Simulation summary

crystal; space group; system; method; remark; result; measured
AlSrGeH; No. 156; -1% isotropic strain within the (0001) plane; PBE; -; computed bandgap 0.75 eV; -
zinc-blende AlSb; -; uniaxially strained by -1.5% along [110]; PBEsol on HSE06 bands + spin-orbit coupling; -; "300 K electron mobility averaged over x, y and z 385.3 cm² V⁻¹ s⁻¹; electron mobility along the stress direction at 300 K 311.2 cm² V⁻¹ s⁻¹; electron mobility μ_e at 300 K averaged over directions normal to the stress axis 422.3 cm² V⁻¹ s⁻¹; one-third of the trace of the hole mobility tensor at 300 K 855.2 cm² V⁻¹ s⁻¹; hole mobility along the stress direction at 300 K 1549 cm² V⁻¹ s⁻¹; average hole mobility perpendicular to the stress at 300 K 508.5 cm² V⁻¹ s⁻¹"; "unstrained AlSb (F-43m): electron mobility = 200 cm²/(V s) (295 K, Hall mobility); unstrained AlSb (cubic, F-43m): hole mobility = 400 cm²/(V s)"
AgIr; P4/mmm; -; LDA; doubtful; volume per atom 15.0 Å^3/atom; -
AlB2N2P; No. 119; +2.4% isotropic strain within the (001) plane; r2SCAN; -; electron band mass 0.36 m₀; -
Ga2Li3; No. 166; -; PBEsol; -; "basal-plane resistivity due to electron-phonon scattering at 300 K 10.51 uOhm cm; c-axis electron-phonon resistivity at 300 K 14.65 uOhm cm; electron-phonon coupling constant λ 0.343; electron MFP at 300 K 13.37 nm"; -
Al3BN2P2; No. 115; uniaxially strained by +2.4% along [001]; PBEsol; -; "VRH shear modulus G 92.22 GPa; polycrystalline Young's modulus (Hill) 228.6 GPa; elastic stiffness constant C11 295.6 GPa; elastic stiffness constant C12 38.11 GPa; elastic stiffness constant C13 106.2 GPa; elastic stiffness constant C33 224.1 GPa"; -
D022 Al3Ta; No. 139; -; PBEsol; doubtful; bulk resistivity at room temperature 23.7 uOhm cm; resistivity = 141.9 μΩ cm
BN; F-43m; at 10 GPa; GW (G0W0@PBE); -; computed minimum vertical band gap 11.10 eV; BN (hexagonal (h-BN), P63/mmc): smallest direct gap = 6.45 eV (film, doped, 300 K, photocurrent excitation spectroscopy)
InCu2Au; No. 156; at the lattice parameters of AuAg2In; PBE; -; electronic DOS in a window of about ±0.2 eV centered on the Fermi energy 0.294 states/eV per atom; -
theta-TaN; -; uniaxially strained by +1.5% along [0001]; PBE; -; "electronic DOS in a window of about ±0.2 eV centered on the Fermi energy 0.034 states/eV per atom; strain energy 5.558 meV atom⁻¹; applied uniaxial stress (σ > 0 for tension) 10.92 GPa"; -
inverse perovskite AuK3O; -; -; HSE06@PBE; -; computed minimum vertical band gap 1.925 eV; -
Sc2InN3; I4/mmm; -; TPSS; -; electron band mass 0.29 m₀; -